Calculated properties

Crystal  Symmetry  Case  Functional  Remark  Result  expt.
FeAs$_{4}$  C2/m, monoclinic  (010) facet, 11.2 Å film  HSE06  doubtful: it includes the strain energy of another functional's geometry  surface formation energy 0.65 J m⁻²  -
BaAuAgGe2  I-4m2  neutral Ge vacancy, 25-atom cell, from the pure elements  HSE06  doubtful: it includes the strain energy of another functional's geometry  ΔE$_{f}$ 1.00 eV  -
Cu2InGaTe4  I-42m  Al substituting for In, 1 in 4  SCAN  -  theoretical energy separation between the highest filled and lowest empty states 0.124 eV  -
RuZn$_{3}$  -  (100)-oriented slab, about 7 Å thick, with Li for the outermost Zn  r2SCAN  -  density of states within about 0.2 eV of the Fermi energy 0.396 states/eV per atom; spin polarization near E$_{F}$ 10.42 %; largest on-site spin moment 0.980 μB  -
Cr$_{3}$Si$_{4}$  I4/mmm, tetragonal  (110) facet, 4.3 Å film  PET-OMat-S (machine-learned potential)  -  surface formation energy 1.72 J m⁻²  -
BaRhPtIn$_{2}$  P4/nmm, tetragonal  neutral rhodium vacancy defect ($\mathrm{Vac_{Rh}}$), 30-atom cell, from the pure elements  PBEsol  -  ΔE$_{f}$ 0.54 eV  -
SrSiV$_{2}$O$_{8}$  P$\bar{3}$, trigonal  (10$\bar{1}$0) facet, 13.8 Å film  PBEsol  -  E$_{vac}$ − E$_{CBM}$ 5.61 eV  -
InGa$_{3}$N$_{2}$As$_{2}$  Cm, monoclinic  -  HSE06  doubtful: it includes the strain energy of another functional's geometry  E$_{form}$ 0.07 eV per atom  -
Sc2Zr2O7  C2/m  (010) surface, 4.4 Å film  HSE12  -  theoretical minimum direct band gap 5.524 eV  -
U$_{4}$Te$_{3}$O$_{4}$  I4/mmm, tetragonal  -  PBEsol+U  -  largest on-site spin moment 1.966 μB  -
Ta2PdS6  C2/m  -  r²SCAN+D3(BJ)  -  density of states within about 0.4 eV of the Fermi energy 0.097 states/eV per atom  -
Ti$_{2}$W  I4/mmm, tetragonal  (110) facet, 13.5 Å film  r2SCAN  -  surface formation energy 2.25 J m⁻²  -
Ag$_{3}$Cd$_{2}$BiO$_{6}$  C2/m, monoclinic  (010) facet, 15.2 Å film  HSE06  -  theoretical minimum direct band gap 0.940 eV  -
MnSn$_{2}$SbO$_{8}$  Cmmm, orthorhombic  -  BLYP  -  density of states within about 0.4 eV of the Fermi energy 0.141 states/eV per atom; spin polarization near E$_{F}$ 95.92 %; largest on-site spin moment 3.562 μB  -
Rb$_{2}$CdF$_{2}$Cl$_{2}$  I4/mmm, tetragonal  (100) facet, 9.1 Å film  HSE06  -  theoretical band-gap energy 5.23 eV  -
CsCl-type PdAl  -  palladium-site magnesium ($\mathrm{Mg_{Pd}}$), 1 in 16  r²SCAN+D3(BJ)-ATM+SOC  -  density of states within about 0.4 eV of the Fermi energy 0.305 states/eV per atom  -
rock-salt strontium sulfide  -  -  HSE06  -  average volume per atom 27.5 Å^3/atom  volume 27.27 Å³/atom (diffraction)
Sr$_{2}$CaGa$_{2}$P$_{4}$  P1, triclinic  -  LDA  doubtful: it includes the strain energy of another functional's geometry  E$_{form}$ -0.91 eV per atom  -
ZnCd$_{3}$Ta$_{2}$N$_{6}$  C2/m, monoclinic  -  r2SCAN  doubtful: the cell and its end members may not have kept one structure  mixing energy relative to Cd$_{2}$TaN$_{3}$ and Zn$_{2}$TaN$_{3}$ in the C2/m structure 9.438 meV atom⁻¹  -
SrCa$_{3}$Cu$_{4}$  P3m1, trigonal  copper-site palladium ($\mathrm{Pd_{Cu}}$) (site 2 of 4), 1 in 16  MACE-MPA-0 (machine-learned potential)  -  energy of substitution -1.02 eV  -
AuGaBrI3  P1  sheet, 2 layers  TASK  doubtful  m$_{h}$* (harmonic average over directions) 1.212 m₀  -
NbCo$_{4}$Al  F$\bar{4}$3m, cubic  aluminum-site germanium ($\mathrm{Ge_{Al}}$), 1 in 4  r2SCAN  -  energy of substitution 1.07 eV  -
La$_{2}$Cu$_{4}$AlSn$_{3}$  P$\bar{4}$m2, tetragonal  neutral aluminum-on-lanthanum antisite ($\mathrm{Al_{La}}$), 30-atom cell  optB88-vdW  -  density of states within about 0.4 eV of the Fermi energy 0.397 states/eV per atom  -
InGa2Al2P5  Cm  (010) surface, 3.9 Å film  PBEsol  -  theoretical minimum direct band gap 2.049 eV  -
Zr6Al2InN3  Cmcm  -  HSEsol  -  density of states within about 0.4 eV of the Fermi energy 0.292 states/eV per atom  -
NiAg2CuO4  P2/m  Fe substituting for Ni, 1 in 4  PBEsol  doubtful  density of states within about 0.4 eV of the Fermi energy 0.525 states/eV per atom; spin polarization near E$_{F}$ 1.19 %; net μ$_{spin}$ per cell 2.156 μB; largest on-site spin moment 1.357 μB  -
TaSeTe  P3m1, trigonal  free-standing 2D crystal, 2 layers  HSE06+D3(BJ)  -  theoretical band-gap energy 0.00 eV  -
NiSn$_{2}$  Fm$\bar{3}$m, cubic  neutral tin-on-nickel antisite ($\mathrm{Sn_{Ni}}$), 24-atom cell  PBEsol  doubtful  density of states within about 0.4 eV of the Fermi energy 0.480 states/eV per atom  -
VTe3  P21/m  -  rev-vdW-DF2  -  average interlayer spacing 9.611 Å  -
Ag$_{2}$InGaTe$_{4}$  I$\bar{4}$2m, tetragonal  neutral tellurium vacancy defect ($\mathrm{Vac_{Te}}$), 32-atom cell, from the pure elements  HSE06  doubtful: it includes the strain energy of another functional's geometry  ΔE$_{f}$ 2.33 eV  -
SrAu$_{4}$CuGa$_{2}$  R$\bar{3}$m, rhombohedral  (10$\bar{1}$0) facet, 3.8 Å film  r2SCAN  -  ⟨d$_{NN}$⟩ 2.657 Å; separation of the film's two opposite outermost atomic planes 4.758 Å; shortest interatomic distance 2.513 Å  -
InGa$_{5}$N$_{4}$As$_{2}$  Cm, monoclinic  neutral nitrogen-on-arsenic antisite ($\mathrm{N_{As}}$) (next to 3 Ga and 1 In), 36-atom cell  r2SCAN  -  mean radial displacement of the defect's first coordination shell (positive outward) -0.309 Å; largest displacement magnitude among host-lattice atoms 0.349 Å  -